DFT results

At the PET-OMat-S (machine-learned potential) level, tetragonal Sc$_4$HfTiIn$_6$ in I4/mmm, #139 (under biaxial strain of +2.25% in the (001) plane) shows a volume per atom of 22.2 Å3/atom. According to r2SCAN-L, cubic Nb$_3$Rh in Pm-3n, #223 (under biaxial strain of -0.75% in the (001) plane) has a volume per atom of 17.0 Å3/atom. When unstrained Nb3Rh (Pm-3n) is measured, the volume is 16.73 Å³/atom (diffraction). At the DFT-HSE06 level, tetragonal Ag$_2$CdTiTe$_4$ in I-42m, #121 shows a calculated energy gap of 0.97 eV. At the DFT-r2SCAN level, tetragonal CSi$_5$ in I-4m2, #119 shows a density of 2.559 g/cm3, an avg. NN distance r$_{NN}$ of 2.168 Å, a length of lattice vector a of 3.580 Å, a lattice parameter c of 15.43 Å and a ⟨d$_{NN}$⟩ (C site, 4-fold coordination) of 2.050 Å. At the PET-OMat-S (machine-learned potential) level, tetragonal Mg$_2$SeTe in P4/mmm, #123 shows a B$_0$ of 55 GPa. At the PET-MAD-S 1.6 (machine-learned potential) level, Rb2Na2SeTe in P4mm shows a Hill shear modulus of 10.89 GPa, a polycrystalline Young's modulus (Hill) of 27.55 GPa, a single-crystal elastic constant C11 of 38.53 GPa, a single-crystal elastic constant C12 of 5.88 GPa, a single-crystal elastic constant C13 of 14.51 GPa and a single-crystal elastic constant C33 of 28.72 GPa. According to CHGNet 0.3.0 (machine-learned potential), NbPt2 in Immm (remark: doubtful: it relaxed to a cell whose proportions differ from the given one's by over 8%; without LO-TO splitting) has a highest-frequency Γ mode without LO–TO splitting of 120 cm⁻¹. At the DFT-HSE06 level, TiVGe in I4/mmm (+1% uniaxial strain along [100]) shows a calculated energy gap of 0.00 eV. At the DFT-r2SCAN level, rhombohedral HfMoWC$_2$ in R3m, #160 (using the HfTiWC$_2$ cell parameters) shows a density of states N(E) averaged over approximately E$_F$ ± 0.2 eV of 0.659 states/eV per atom, a free-carrier plasma energy averaged over all directions of 4.836 eV, a ħω_p,ab of 4.595 eV, a Drude plasma energy ħω_p along the c axis of 5.284 eV, a bulk resistivity × MFP, directional mean of 9.028 10⁻¹⁶ Ω m² and a resistivity–mean free path product in the basal plane of 9.676 10⁻¹⁶ Ω m². According to DFT-r2SCAN, orthorhombic RhNiCuAl$_3$ in Amm2, #38 has a density of states N(E) averaged over approximately E$_F$ ± 0.2 eV of 0.342 states/eV per atom, a free-carrier plasma energy averaged over all directions of 5.702 eV and a bulk resistivity × MFP, directional mean of 11.16 10⁻¹⁶ Ω m². According to DFT-PBEsol, cubic RhPtSi in F-43m, #216 has a volume per atom of 14.6 Å3/atom. At the rMS-RPBEl level, cubic ZrAuCuSn in F-43m, #216 (remark: doubtful: it includes the strain energy of another functional's geometry) shows a heat of formation of -0.29 eV atom⁻¹.